monoclinic C4H11NO2 (P21/c), at a pressure of 1.5 GPa by rVV10 => volume per atom 7 Å3/atom [experiment: C4H11NO2 (P21/c) at ambient pressure: volume 7.95 Å³/atom (200 K, diffraction)]
C40 NbSi2, (10-10) biaxial strain, ε = +1.5% by DFT-PBEsol => density of states N(E) averaged over approximately E_F ± 0.2 eV 0.411 states/eV per atom, strain energy E_s 8.984 meV/atom, average in-plane stress (tensile positive) 6.679 GPa
monoclinic Bi5GeS5 (C2/m) by DFT-r2SCAN => average distance from the Ge site to its 6 nearest neighbors 2.883 Å
tetragonal NbTl2CsSe4 (I-42m) by DFT-HSE06 => volumetric mass density 5.578 g/cc, avg. NN distance r_NN 2.766 Å, unit cell dimension a 8.003 Å, lattice constant c 8.836 Å, mean first-shell distance at the Se site 2.397 Å
rhombohedral Au4Li3NaBr8 (R-3m), (0001) biaxial strain, ε = +2.4% by vdW-DF2 => calculated E_g 2.3 eV
CsCl-type PbSe by SCAN+rVV10 => density of states N(E) averaged over approximately E_F ± 0.2 eV 0.427 states/eV per atom, Fermi velocity averaged over the Fermi surface 4.602 10⁵ m/s
orthorhombic Ni5Li (Cmmm) by MACE-MPA-0 (machine-learned potential) => formation energy per atom 0.0 eV atom⁻¹
tetragonal Co2Rh2Y4BC (I4/mmm), uniaxial strain ε = -0.5% along [001] by DFT-PBEsol => unit cell dimension a 6.931 Å, lattice constant c 7.159 Å, volumetric mass density 6.780 g/cc, avg. NN distance r_NN 2.286 Å, minimum distance from Co to its nearest neighbors 1.765 Å, longest Co bond length in the first coordination shell 1.814 Å
cubic Fe5Hf (F-43m) by DFT (LDA) => net magnetic moment μ 1.5 Bohr magnetons per atom
hexagonal Al3NiPdPtZr3 (P-62c) by TM (remark: doubtful: it includes the strain energy of another functional's geometry) => formation energy per atom -0.8 eV atom⁻¹
rhombohedral SnWS2Se2 (R3m), at a pressure of 1.5 GPa by r2SCAN+D3(BJ) => unit cell dimension a 3.430 Å, lattice constant c 36.73 Å, volumetric mass density 6.982 g/cc, avg. NN distance r_NN 2.538 Å, minimum distance from Sn to its nearest neighbors 2.545 Å, longest Sn bond length in the first coordination shell 2.651 Å
trigonal MgGeTeO6 (P312) by DFT-PBEsol => m_e* 0.35 mₑ
A15 RhCr3, (001) biaxial strain, ε_∥ = +1%, ε_⊥ = 0 by SevenNet-l3i5 (machine-learned potential) => strain energy E_s 4.294 meV/atom, average in-plane stress (tensile positive) 5.328 GPa
orthorhombic MoNb3Hf2N6 (Amm2), (001) biaxial strain, ε = -1% by DFT-HSE06 => volume per atom 11 Å3/atom
orthorhombic Ni3Co4Pt (Pmm2) by DFT-PBEsol => volumetric mass density 11.35 g/cc, avg. NN distance r_NN 2.418 Å, unit cell dimension a 2.526 Å, unit-cell edge length b 3.507 Å, lattice constant c 10.03 Å, average distance from the Pt site to its 12 nearest neighbors 2.571 Å
orthorhombic AlGaPAs (Pmm2), (001) biaxial strain, ε_∥ = -3%, ε_⊥ = 0 by DFT-PBEsol => strain energy E_s 23.36 meV/atom, average in-plane stress (tensile positive) -6.066 GPa
GaAlNBi (Pmn21), +3.6% biaxial strain in the (010) plane by r2SCAN+D3(BJ) (remark: doubtful) => strain energy E_s 24.29 meV/atom
rhombohedral Al7P4As3 (R3m) by DFT-r2SCAN => volume per atom 21 Å3/atom
rhombohedral YMg2SbO6 (R3), applied [0001]–[1-100] shear of +1.2% by HSEsol => calculated E_g 5.2 eV
Y3GeC (Pm-3m) by DFT (LDA) (remark: doubtful: it includes the strain energy of another functional's geometry) => formation energy per atom -0.6 eV atom⁻¹
cubic CmO2 (Fm-3m), (111) biaxial strain, ε = -1% by PBEsol+SOC => largest on-site spin moment 5.628 μB, magnitude of the largest atomic orbital magnetic moment 0.671 μB
wolframite-type MoNiO4, uniaxial strain ∥ [010]: +1.6%, transverse dimensions constant by DFT-HSE06 => largest on-site spin moment 1.738 μB, strain energy E_s 1.736 meV/atom, tension-positive uniaxial stress 3.616 GPa [experiment: unstrained MoNiO4 (C2/m): ordered moment 1.62 μB (for Ni, 1.5 K, neutron powder diffraction)]
tetragonal TaP (I41md) by DFT-PBEsol => bulk modulus K 220 GPa [experiment: bulk modulus 225 GPa (synchrotron XRD in a diamond anvil cell)]
Zr3Fe2Cu (Cmmm), -1% biaxial strain in the (001) plane by PET-OMat-S (machine-learned potential) => volume per atom 16 Å3/atom
LaPdCuZn (R3m) by r2SCAN+rVV10 => density of states N(E) averaged over approximately E_F ± 0.2 eV 0.572 states/eV per atom, Fermi velocity averaged over the Fermi surface 5.189 10⁵ m/s
orthorhombic VMgO3 (Cmcm), (010) biaxial strain, ε_∥ = -3%, ε_⊥ = 0 by DFT-PBEsol => net magnetic moment μ 0.2 Bohr magnetons per atom
PtCuGaZn (F-43m), on the lattice of PtCuGaAl by WC => density of states N(E) averaged over approximately E_F ± 0.2 eV 0.283 states/eV per atom, Fermi velocity averaged over the Fermi surface 11.16 10⁵ m/s
orthorhombic CClN (Pmmn) by HSE06+D3 => m_e* 0.74 mₑ
tetragonal CoW6Ta (P4/mmm), at the lattice parameters of TaW6Mo by DFT-PBEsol => net magnetic moment μ 0.2 Bohr magnetons per atom
double perovskite TaLa2LiO6, at a pressure of 6 GPa by DFT-PBEsol => volume per atom 12 Å3/atom
hexagonal Ga2TeS (P-6m2), P3m1 site ordering, fraction of unlike pairs = 0% by HSE06+D3 (remark: doubtful: a label or description may not fit the structure that was computed) => total-energy difference E − E(ordered P63mc) -0.739 meV/atom
monoclinic PbSrBa2S4 (P2/m), at the lattice parameters of Ba2SrCaS4 by GLLB-SC (remark: doubtful) => m_e* 0.51 mₑ